Calculated properties

- sphalerite (zinc sulfide), (110) slab, 3.8 Å film: RPBE ionisation energy 6.07 eV; vs experiment: ionisation energy = 7.5 eV ((110) face, photoemission)
- BiSb₃Se₂Te₄, 2D slab: LDA ionisation energy 5.08 eV
- SnGe₃(101̄0) [P3̄m1, trigonal], 10.8 Å film, hydrogen-capped: PBEsol ionisation energy 4.25 eV
- YLuCl6, sheet: HSE03 ionisation energy 9.15 eV
- WSeTe [P-3m1], sheet, 3 layers: PBE+D3(BJ) (remark: doubtful) ionisation energy 4.07 eV
- germanium diselenide, neutral Se-on-Ge antisite defect (SeGe) in a sheet, 36-atom cell: HSE06 ionisation energy 5.62 eV
- yttrium niobate(001) [P2₁, monoclinic], 5.3 Å film: PBEsol ionisation energy 3.62 eV
- CdZn₄S₅(112̄0) [R3m, rhombohedral], 3.8 Å film: PBEsol ionisation energy 6.08 eV
- monoclinic GaAlO₃(110), 8.7 Å film: PBE ionisation energy 6.71 eV
- InGaTe₅(100) [I4̄, tetragonal], 4.0 Å film: RPBE ionisation energy 4.80 eV
- beta-GaS [P63/mmc], sheet, 3 layers: PBE+D3(BJ) ionisation energy 5.79 eV; vs experiment: GaS (P63/mmc): ionisation energy = 6.5 eV (ultraviolet photoemission in ultrahigh vacuum)
- InGaSeTe [Cm, monoclinic], 2D slab, 3 layers: HSE06@PBE (remark: doubtful) ionisation energy 5.30 eV
- Pb₂SSe(110) [P4/mmm, tetragonal], 6.0 Å film: HSE03 ionisation energy 4.48 eV
- In₂PSb(112̄0) [P3m1, trigonal], 8.9 Å film: PBE+D3 ionisation energy 4.91 eV
- 3R-molybdenum diselenide [R3m, rhombohedral], 2D slab, 3 layers: WC (remark: doubtful) ionisation energy 4.87 eV
- cubic GeTe [Fm-3m], (100) surface, 6.0 Å film: LDA ionisation energy 4.28 eV
- HfPt2Se6 [C2/m], sheet, 1 layer: PBE+D3(BJ) ionisation energy 5.15 eV
- Ga3P2As [Imm2], (010) surface, 11.8 Å film: SCAN ionisation energy 5.38 eV
- Ta2AsP [Imm2], (010) surface, 3.4 Å film: PBE ionisation energy 4.80 eV
- germanium phosphide, substitutional As on the Ge site (AsGe) (site 3 of 3) in a sheet, 1 in 18: HSE06+D3(BJ) ionisation energy 4.36 eV
- lithium gallium selenide(110) [I4̄2d, tetragonal], 10.4 Å film: PBEsol ionisation energy 6.03 eV
- GaAl2P3 [Imm2], (100) surface, 3.9 Å film: PBEsol ionisation energy 5.89 eV
- arsenic triselenide, 2D slab: HSEsol ionisation energy 5.70 eV
- CdI2-type hafnium disulfide, 2D slab, 5 layers: rev-vdW-DF2 ionisation energy 6.45 eV